| compound | space group | case | measured | method | remark | result |
|---|---|---|---|---|---|---|
| indium sulfide iodide | Pmmn, no. 59 | - | - | r²SCAN | - | r2SCAN high-frequency relative permittivity 5.70 |
| MgPb3I8 | R-3m, no. 166 | - | - | HSE | - | computed Eg 3.03 eV |
| CuLiTe | P4/nmm, no. 129 | - | - | HSE | - | computed Eg 2.03 eV |
| thorium germanate | I41/amd, no. 141 | - | - | r²SCAN | with a line 95% as strong at 827 cm⁻¹ | wavenumber of the most intense Raman band in the 700–1400 cm⁻¹ region 766 cm-1 |
| Li4SrBi2 | P63/mmc | - | - | r²SCANh | - | formation energy per atom -0.81 eV atom⁻¹ |
| PdBaGe | P213, no. 198 | - | - | r²SCAN+rVV10 | - | volume per atom 25.9 Å^3/atom |
| L12 Pt3Ag | Pm-3m | - | volume 14.83 Å³/atom (diffraction) | r²SCAN | - | volume per atom 15.6 Å^3/atom |
| Cr3MgNa4O12 | I-4, no. 82 | - | - | r²SCAN | - | bulk modulus B 55 GPa; modulus of rigidity 23 GPa; Young's modulus 61 GPa |
| Ga3SbSe2Br2 | Imm2, no. 44 | - | - | DD-r²SCANH with spin-orbit coupling | - | computed Eg 2.08 eV |
| Ra2SrCl6 | I4/mmm | - | - | PBE0 | - | electronic band gap at the PBE0 level 7.13 eV |
| Bi2LuO4Cl | P4/mmm, no. 123 | - | - | HSE | - | computed Eg 2.49 eV |
| mercury(II) metavanadate | P-1, no. 2 | - | - | r²SCAN+rVV10 | - | lowest optical phonon frequency at Γ 70 cm-1; highest Γ-point phonon frequency including LO–TO splitting 1056 cm-1; smallest principal static dielectric constant 7.67 |
| Na3ScB2O6 | P-3m1, no. 164 | - | - | HSE | - | computed Eg 4.57 eV |
| rock-salt lithium fluoride | - | - | volume 8.17 Å³/atom (diffraction) | PBEsol, at 300 K with vibrations | - | PBEsol volume at 300 K including vibrational effects 8.42 Å^3/atom |
| Y2PCl2 | R-3m, no. 166 | - | - | r²SCAN+rVV10 | - | transparency bandwidth above the lowest plasmon energy 0.45 eV; hyperbolic window width ΔE 1.42 eV; chroma √(a*² + b*²) 16; color coordinate L* 52; color coordinate a* -10; b* component in CIE L*a*b* color space -12 |
| RuZrH | P4/mmm, no. 123 | element: H | - | PET-MAD, harmonic (on a structure that the potential relaxed and DFT didn't) | - | lowest zone-center optical phonon frequency (MLIP, imaginary shown as negative) 163 cm-1; highest Γ-point phonon frequency without LO-TO splitting (machine-learning potential) 1369 cm-1; phonon ω_min over cell-doubling q (ML potential, < 0 if imaginary) 83 cm-1; largest imaginary phonon frequency from a machine-learning potential (given as negative, 0 if none) 0 cm-1; highest phonon wavenumber calculated with a machine-learning force field 1505 cm-1; mean phonon frequency ⟨ω⟩ (MLIP) 449 cm-1 |
| AuCaAs | P63/mmc, no. 194 | - | - | r²SCAN+rVV10 | - | density 7.86 g/cm3; decomposition energy (negative if stable) -115 meV atom⁻¹; atomization energy per atom 4.01 eV atom⁻¹; density of states at the Fermi energy 0.03 per eV per atom |
| BiCaBa | I4/mmm, no. 139 | - | - | r²SCAN with spin-orbit coupling | - | signed inversion gap at the r2SCAN level (positive if normal, negative if inverted) 0.29 eV |
| InLu3 | P63/mmc, no. 194 | - | - | r²SCAN | - | volume per atom 26.4 Å^3/atom |
| Hg2PtTh | F-43m, no. 216 | - | - | r²SCAN | - | volume per atom 22.6 Å^3/atom |
| Li2SmCuAs2 | P63mc | - | - | HSE | 4f levels left out | computed Eg 0.65 eV |
| ZrAg2TeO6 | R-3, no. 148 | - | - | r²SCAN | - | density 7.16 g/cm3; decomposition energy (negative if stable) 2 meV atom⁻¹; atomization energy per atom 4.67 eV atom⁻¹ |
| vacancy-ordered double perovskite potassium hexachlorotitanate | - | - | - | HSE | - | computed Eg 3.39 eV |
| Tl2PtBr4 | I4/mmm | - | - | rev-vdW-DF2 | - | density 6.45 g/cm3; decomposition energy (negative if stable) 53 meV atom⁻¹ |
| SrS5O16 | P1, no. 1 | - | - | r²SCAN+rVV10 | without LO-TO splitting | ω_max(Γ) 1503 cm-1 |
| AlO(OH)·H2O | P21, no. 4 | element: O | - | r²SCAN, with a core hole | - | average O 1s core-electron binding energy (CEBE) in the core-hole approach 530.01 eV; site-to-site spread in O 1s binding energy (max − min) 2.00 eV |
| VCsN2 | Fd-3m, no. 227 | - | - | r²SCAN | - | volume per atom 18.0 Å^3/atom |
| Na2SbH | Cmcm, no. 63 | - | - | r²SCAN | - | formation energy per atom -0.36 eV atom⁻¹ |
| RuBa2H6 | Fm-3m, no. 225 | - | - | r²SCAN+rVV10 | - | magnetic moment per atom 0.00 μB/atom |
| Nb2Zr | P-3m1, no. 164 | - | - | r²SCAN | - | formation energy per atom 0.07 eV atom⁻¹ |
| BeLi2Cl4 | Pmn21, no. 31 | - | - | r²SCAN | - | maximum thickness-mode coupling k_t² for longitudinal bulk acoustic waves 3.9 %; maximum longitudinal piezoelectric strain coefficient 10.7 pC/N; maximum longitudinal piezoelectric stress coefficient 0.22 C m⁻²; highest e31,f of a substrate-clamped film 0.19 C m⁻²; g33,max 247.0 mV m/N; (e31,f²/ε)_max 0.9 GPa |
| GaCuGe | F-43m, no. 216 | - | - | r²SCAN | - | magnetic moment per atom 0.00 μB/atom |